{"formula": "orthorhombic CaFe₃O₅ (calcium iron oxide)", "sg": "Cmcm", "xc": "r2SCAN+U", "formation enthalpy [eV/atom]": -2.0}
{"formula": "hexagonal Rb₂Te₂ (rubidium telluride)", "sg": "P6̄2m", "xc": "hybrid DFT (HSE06)", "theoretical electronic band gap [eV]": 1.2}
{"formula": "orthorhombic CoFeO(PO₄)", "sg": "Pnma", "xc": "r2SCAN+U", "formation enthalpy [eV/atom]": -2.0}
{"formula": "LiGe2VO6", "sg": "P21/c", "xc": "DFT (r2SCAN)", "ρ [g/cc]": 4.51, "energy relative to competing phases [meV/atom]": 8, "cohesive energy Ec [eV/atom]": 5.22}
{"formula": "monoclinic PbZrO₄ (lead zirconium oxide)", "sg": "P2/c", "case": "(1 0 0) facet", "xc": "DFT (r2SCAN)", "surface formation energy [J/m²]": 1.4}
{"formula": "Tb4RhIn", "sg": "F-43m", "xc": "DFT (r2SCAN)", "ρ [g/cc]": 8.92, "energy relative to competing phases [meV/atom]": -30, "Fermi-level density of states [per eV per atom]": 0.56}
{"formula": "monoclinic MgWO₄", "xc": "DFT (r2SCAN)", "κL along a at 300 K (BTE, r2SCAN) [W/mK]": 6.90, "r2SCAN lattice thermal conductivity κL in the b direction at 300 K from the phonon Boltzmann equation [W/mK]": 5.29, "lattice thermal conductivity κL in the c direction at 300 K from the phonon BTE with the r2SCAN functional [W/mK]": 10.20, "Λ at κ_cum/κL = 0.5 (r2SCAN phonon BTE, 300 K) [nm]": 30.0, "directionally averaged lattice thermal conductivity κl at 300 K for a monoisotopic composition (Peierls–Boltzmann equation, r2SCAN) [W/mK]": 7.54, "relative weight of four-phonon processes in the scattering of heat-conducting phonons at 300 K (r2SCAN Boltzmann transport) [%]": 4.4}
{"formula": "Ag2CdGeO4", "sg": "Pmn21", "xc": "hybrid DFT (HSE06)", "theoretical min. direct gap [eV]": 1.45}
{"formula": "Sc4MgIn3", "sg": "Pmma", "xc": "DFT (r2SCAN)", "maximum local moment m_max [Bohr magnetons]": 0.28, "volume magnetization μ0M [T]": 0.00, "magnitude of the spin polarization at the Fermi level [%]": 0.00, "energy of the lowest non-ferromagnetic order relative to the ferromagnetic state [meV per magnetic atom]": -7}
{"formula": "orthorhombic Cd₂ZnS₃ (cadmium zinc sulfide)", "sg": "Cmc2₁", "xc": "DFT (r2SCAN)", "G-modulus [GPa]": 22, "Young's modulus [GPa]": 59}
{"formula": "orthorhombic AgCdGaTe₃ (silver cadmium gallium telluride)", "sg": "C222₁", "case": "temperature: 300", "xc": "DFT (r2SCAN)", "κL along the highest-κ direction at 300 K (r2SCAN, BTE) [W/mK]": 2.01, "directionally averaged lattice thermal conductivity κl at 300 K for a monoisotopic composition (Peierls–Boltzmann equation, r2SCAN) [W/mK]": 1.80, "relative weight of four-phonon processes in the scattering of heat-conducting phonons at 300 K (r2SCAN Boltzmann transport) [%]": 20.9, "Λ at κ_cum/κL = 0.5 (r2SCAN phonon BTE, 300 K) [nm]": 91.7, "κL along a at 300 K (BTE, r2SCAN) [W/mK]": 1.55, "r2SCAN lattice thermal conductivity κL in the b direction at 300 K from the phonon Boltzmann equation [W/mK]": 1.82}
{"formula": "trigonal BaLa₄Ti₄O₁₅ (barium lanthanum titanium oxide)", "sg": "P3c1", "xc": "hybrid DFT (HSE06)", "total (electronic + ionic) dielectric constant": 74, "measured": "BaLa4Ti4O15 (hexagonal perovskite, P-3c1): static permittivity 46 (ceramic, at microwave frequency)"}
{"formula": "tetragonal CsLa₂Ti₂NbO₁₀", "sg": "P4mm", "xc": "DFT (r2SCAN)", "formation enthalpy [eV/atom]": -3.3}
{"formula": "C-type AlP3O9", "sg": "Cc", "xc": "DFT (r2SCAN)", "V/N [Å³/atom]": 11, "measured": "volume 11.39 Å³/atom (diffraction)"}
{"formula": "alpha-SrSiO₃(1 0 1̄)", "xc": "r2SCAN+rVV10", "ionization potential (IP) [eV]": 6.5}
{"formula": "ilmenite-type CaSnO₃", "xc": "r2SCAN with independent particles and HSE06's gap, where absorption reaches 1 per μm", "remark": "by direct transitions alone, 0.28 eV above the indirect gap", "photon energy at which the absorption coefficient reaches 1 μm⁻¹ [eV]": 5.13}
{"formula": "orthorhombic Ba₂WO₅ (barium tungsten oxide)", "sg": "Pnma", "case": "gap: HSE06, wavelength: 589, thickness: 500", "xc": "r2SCAN with independent particles and HSE06's gap, where absorption reaches 1 per μm", "remark": "by direct transitions alone, 0.08 eV above the indirect gap", "photon energy at which the absorption coefficient reaches 1 μm⁻¹ [eV]": 4.40}
{"formula": "cubic YGa₃ intermetallic", "sg": "Pm3̄m", "xc": "DFT (r2SCAN)", "V/N [Å³/atom]": 19}
{"formula": "La5AgSe8", "sg": "I-4", "case": "(100) surface", "xc": "r2SCAN+rVV10", "surface formation energy [J/m²]": 0.9}
{"formula": "tetragonal ScZr₂Si₂ (scandium zirconium silicide)", "sg": "P4/mbm", "xc": "DFT (r2SCAN)", "ρ [g/cc]": 5.01, "energy relative to competing phases [meV/atom]": 21, "cohesive energy Ec [eV/atom]": 5.82, "Fermi-level density of states [per eV per atom]": 0.66}
{"formula": "Zn2SiTe4", "sg": "I-42m", "xc": "r2SCAN+rVV10", "ρ [g/cc]": 5.33, "energy relative to competing phases [meV/atom]": 13, "cohesive energy Ec [eV/atom]": 2.93}
{"formula": "AgIn2PSe2", "sg": "I-4m2", "xc": "r2SCAN+rVV10", "κL along a at 300 K (BTE, r2SCAN) [W/mK]": 1.54, "r2SCAN lattice thermal conductivity κL in the b direction at 300 K from the phonon Boltzmann equation [W/mK]": 1.54, "lattice thermal conductivity κL in the c direction at 300 K from the phonon BTE with the r2SCAN functional [W/mK]": 0.57, "Λ at κ_cum/κL = 0.5 (r2SCAN phonon BTE, 300 K) [nm]": 7.1, "directionally averaged lattice thermal conductivity κl at 300 K for a monoisotopic composition (Peierls–Boltzmann equation, r2SCAN) [W/mK]": 1.22, "relative weight of four-phonon processes in the scattering of heat-conducting phonons at 300 K (r2SCAN Boltzmann transport) [%]": 40.6}
{"formula": "rhombohedral ZnCoFe₄O₈ (zinc cobalt iron oxide)", "sg": "R3m", "xc": "r2SCAN+U", "G-modulus [GPa]": 73, "Young's modulus [GPa]": 193, "measured": "Co0.5Zn0.5Fe2O4 (alloy, Fd-3m): Young's modulus 164 GPa (polycrystal, sintered, measured density 5.19 g/cm3)"}
{"formula": "tetragonal Hf₄RhHg intermetallic", "sg": "P4/mmm", "xc": "Ziman's formula (on r2SCAN's electron-phonon coupling, with PBEsol's spin-orbit correction)", "temperature coefficient of the phonon-limited resistivity at 300 K (r2SCAN, with any spin-orbit correction) [% per K]": 0.346}
{"formula": "tetragonal AgBiTe₂ (silver bismuth telluride)", "sg": "I4̄2d", "xc": "r2SCAN+rVV10", "theoretical electronic band gap [eV]": 0.8, "measured": "AgBiTe2 (rocksalt (B1), Fm-3m): band gap 0.3 eV"}
{"formula": "Heusler Cu₂ZrIn", "xc": "DFT (r2SCAN)", "net magnetic moment μ [μ_B/atom]": 0.0}
{"formula": "La2Pd3Si", "sg": "R-3m", "xc": "DFT (r2SCAN)", "theoretical electronic band gap [eV]": 0.0}
{"formula": "orthorhombic MgGeN2", "sg": "Pna21", "xc": "DFT (r2SCAN)", "κL along a at 300 K (BTE, r2SCAN) [W/mK]": 62.53, "r2SCAN lattice thermal conductivity κL in the b direction at 300 K from the phonon Boltzmann equation [W/mK]": 66.13, "lattice thermal conductivity κL in the c direction at 300 K from the phonon BTE with the r2SCAN functional [W/mK]": 67.59, "Λ at κ_cum/κL = 0.5 (r2SCAN phonon BTE, 300 K) [nm]": 280.7, "directionally averaged lattice thermal conductivity κl at 300 K for a monoisotopic composition (Peierls–Boltzmann equation, r2SCAN) [W/mK]": 72.28, "relative weight of four-phonon processes in the scattering of heat-conducting phonons at 300 K (r2SCAN Boltzmann transport) [%]": 1.9}
{"formula": "tetragonal BaIn₂Al₂ intermetallic", "sg": "I4/mmm", "case": "(1 1 2) facet", "xc": "DFT (r2SCAN)", "workfunction [eV]": 3.6}
{"formula": "Tb2SeS", "sg": "I41/amd", "case": "(100) surface", "xc": "DFT (r2SCAN)", "workfunction [eV]": 2.6}
{"formula": "rhombohedral ZnHfO₃ (zinc hafnium oxide)", "sg": "R3̄", "xc": "PBE0", "electronic dielectric constant": 4.04, "lowest optical phonon frequency at Γ [cm-1]": 108, "highest zone-centre vibrational frequency including the LO shift [cm-1]": 681}
{"formula": "cubic HfPd₆Sn intermetallic", "sg": "Fm3̄m", "xc": "DFT (r2SCAN)", "B0 [GPa]": 182}